Computed values

Crystal & Space group & Case & Method & Remark & Calculated bandgap [eV] & experimental value \\
\hline
marcasite OsN₂ & - & - & HSE06 & - & 0.00 & - \\
BCT-ZnO & - & - & PBEsol & - & 0.73 & ZnO (hexagonal): band gap 3.3 eV (298 K, direct, approximate) \\
PtZnF6 & R-3 & on the lattice of PtHgF6 & HSE06 & - & 3.94 & - \\
rhombohedral Ti₂SiN & R3m & - & rSCAN & - & 0.00 & - \\
rhombohedral ordered In₀.₅Ga₀.₅N & R3̄m & -0.8% isotropic strain within the (101̄0) plane & r2SCAN & - & 1.08 & In0.5Ga0.5N (alloy, wurtzite, P63mc): band gap 1.75 eV (film, 295 K, optical absorption) \\
tetragonal Pt₃Fe₂Mn & P4/mmm & - & PBEsol+SOC & not the ground state & 0.00 & - \\
tetragonal InZn₂Hf₃ & P4/mmm & - & rSCAN & - & 0.00 & - \\
Sr2SnO4 & Cmce & -2% biaxial strain in the (100) plane & mBEEF & - & 3.79 & unstrained Sr2SnO4 (Cmce): optical gap 4.6 eV (roughly, at an unstated temperature, by optical absorption) \\
Ga2AlBAs4 & P-42m & - & GW (G₀W₀@r2SCAN) & - & 1.08 & - \\
CuPd & P3m1 & - & HSEsol+SOC & - & 0.00 & CuPd (Pm-3m): band gap 0 eV (metallic, no gap) \\
hexagonal Sn₂GaFe₃ & P6/mmm & - & HSE06 & - & 0.00 & - \\
In5N3As2 & R-3m & - & HISS & - & 0.00 & - \\